Calculated properties

WC-type NbN (space group P-6m2) / PBEsol / N(E) within ~0.2 eV of E_F 0.118 states/eV per atom / free-carrier plasma energy averaged over all directions 1.660 eV / Drude plasma frequency for light polarized in the basal plane 1.778 eV / direction-averaged ρλ 57.06 10⁻¹⁶ Ω m² / basal-plane ρλ 50.56 10⁻¹⁶ Ω m² / ρλ along the c-axis 76.81 10⁻¹⁶ Ω m²; vs experimental value: NbN (Fm-3m): plasma energy 9.15 eV (film, Drude-Lorentz fit to a published dielectric function), plasma energy 8.89 eV (film, Drude-Lorentz fit to a published dielectric function)
zinc blende BP (space group F-43m), +3% isotropic strain within the (001) plane / PET-OMat-S (machine-learned potential) / atomic volume 12.3 Å3/atom; vs experimental value: unstrained BP (F-43m): volume 11.77 Å³/atom (diffraction)
Ti3Mo3Al2 (space group R32) / PBEsol / ρ_calc 6.558 g/cc / avg. NN distance r_NN 2.547 Å / lattice parameter a 7.052 Å / c lattice constant 8.562 Å / average of the 14 shortest interatomic distances from the Mo site 2.882 Å
NbTaW2 (space group Cmm2) / r²SCAN / lowest optical phonon frequency at Γ (imaginary shown as negative) 90.29 1/cm
hawleyite (CdS), -1.2% isotropic strain within the (001) plane / Stillinger-Weber (force field) / elastic strain energy 2.733 meV/atom / average in-plane stress (tensile positive) -1.494 GPa
Ti3AlGe (space group Pm-3m) / r²SCAN / atomic volume 20.1 Å3/atom
CaF2-type PtAl2, P = 3 GPa / PBEsol+SOC / computed energy band gap 0.00 eV; vs experimental value: PtAl2 (Fm-3m) at ambient pressure: band gap 0 eV (a metal, no gap)
AlBNP (space group P3m1), at 2 GPa / WC / atomic volume 11.3 Å3/atom